Compound, Symmetry, System, experiment, Functional, Remark, Highest optical phonon frequency at Γ [cm^-1]
RuTi₄, I4/m, cell parameters taken from Zr₄Ru, -, GGA-PBEsol, without LO-TO splitting, 200
SnAg₂MgTe₄, I4̄, +1.2% [100] uniaxial strain, -, HSE, without LO-TO splitting, 246
MgCdInBi, Pmmm, -, -, vdW-DF-C09, doubtful: the differences between the cells may be largely numerical noise or rounding; without LO-TO splitting, 195
Mo₂TiTa₃, P4/mmm, -, -, EAM (force field), without LO-TO splitting, 241
cobalt monoboride, Cmcm, +2.25% shear deformation between [010] and [100], -, r²SCAN, without LO-TO splitting, 711
zinc sulphide, P6₃mc, -, "ZnS (F-43m): highest zone-centre phonon = 278 cm⁻¹ (at 16 K, by Raman scattering)", r²SCAN, without LO-TO splitting, 342
ordered GeSe₀.₅Te₀.₅, R3̄m, -, -, PET-OMAD-S (machine-learned potential), without LO-TO splitting, 177
Cs2Ag2SeTe, P4mm, -, -, GGA-PBEsol, without LO-TO splitting, 124
ordered In₀.₇₅Ga₀.₂₅P₀.₇₅Sb₀.₂₅, Pmm2, -, -, PET-OMAD-S (machine-learned potential), without LO-TO splitting, 330
ordered CaZn₁.₅Cd₀.₅Se₂Te, P1, -, -, GGA-PBEsol, without LO-TO splitting, 234
CuCaTeF, P4/nmm, under biaxial strain of +1.5% in the (001) plane, -, PBEsol+SOC, without LO-TO splitting, 272
ordered Ga₀.₂₅Al₀.₇₅Sb₀.₂₅As₀.₇₅, R3m, -, -, GFN1-xTB (tight binding), without LO-TO splitting, 349
ZnRhTi₂, Fm3̄m, -, -, optPBE-vdW, without LO-TO splitting, 215
Pd₄Au, I4/mmm, -, -, PET-MAD-S 1.6 (machine-learned potential), without LO-TO splitting, 185
ordered InGa₀.₅Al₀.₅Sb₀.₅As₂.₅, Cm, +1.5% [001] uniaxial strain, -, GGA-PBEsol, without LO-TO splitting, 341
2H-tungsten disulfide, P6₃/mmc, under biaxial strain of +1% in the (0001) plane, "WS2 (P63/mmc): highest zone-centre phonon = 438 cm⁻¹ (at 300 K, by infrared reflectance, on a pressed pellet)", r2SCAN+D3(BJ), without LO-TO splitting, 438
Li2MgSiSe4, I-4, -, -, PET-MAD-S 1.6 (machine-learned potential), without LO-TO splitting, 416
ordered MgTe₀.₇₅S₀.₂₅, Cm, -, -, HSE, without LO-TO splitting, 309
ordered Sr₀.₅Ca₁.₅GeO₄, Pm, -, -, HSE, without LO-TO splitting, 696
B2 GaCo, Pm3̄m, at 3 GPa, -, DFT-LDA, without LO-TO splitting, 257
AlHf2Ti, P4/mmm, on the lattice of HgHf2Ti, -, GGA-PBEsol, without LO-TO splitting, 258
Y2AuCu, P4/mmm, -, -, GGA-PBEsol, without LO-TO splitting, 161
NbMgI₄, R3̄m, cell parameters taken from MgVI₄, -, r2SCAN+D3(BJ), without LO-TO splitting, 282
CaSrNBr, R3m, -, -, r²SCAN, without LO-TO splitting, 400
In₃BN₂SbP, Cm, -, -, GGA-PBEsol, without LO-TO splitting, 841
indium selenoiodide, C2/m, -, -, r2SCAN+D3(BJ), without LO-TO splitting, 224
BiCuOTe, P4/nmm, +1.5% [100] uniaxial strain, -, PET-MAD-S 1.6 (machine-learned potential), without LO-TO splitting, 378
3R-CuLaO₂, -, +3% [112̄0] uniaxial strain, "unstrained CuLaO2 (3-layer polytype, R-3m): highest zone-centre phonon = 652 cm⁻¹ (powder, Raman)", HSE, without LO-TO splitting, 641
ZnLiRbF₆, P312, -0.75% [0001] uniaxial strain, -, PET-OMAD-S (machine-learned potential), without LO-TO splitting, 473
Ti2Ir2BiSb, P-4m2, -, -, GGA-PBEsol, without LO-TO splitting, 267
Zr6Cr3NiIr2, Cmmm, -, -, GGA-PBEsol, without LO-TO splitting, 243
ordered TiPtS₁.₅Se₂.₅, Pm, +0.75% [001] uniaxial strain, -, rVV10, without LO-TO splitting, 312